How well do first-principles methods describe Ag3CrO4Cl (P4/nmm)?

Volume. In the lab it is 16.10 Å³/atom (293 K, diffraction). Calculations give 15.53 Å³/atom with PBEsol+U, 15.9 Å³/atom with PET-MAD-S 1.6 (machine-learned potential), 14.53 Å³/atom with LDA, 15.51 Å³/atom with r2SCAN+rVV10, 15.83 Å³/atom with r²SCAN and 16.53 Å³/atom with PBE.

Lattice constant a. Measurements give 7.389 Å (293 K, diffraction). Calculations give 7.151 Å with LDA.

Lattice constant c. Measurements give 5.306 Å (293 K, diffraction). Calculations give 5.117 Å with LDA.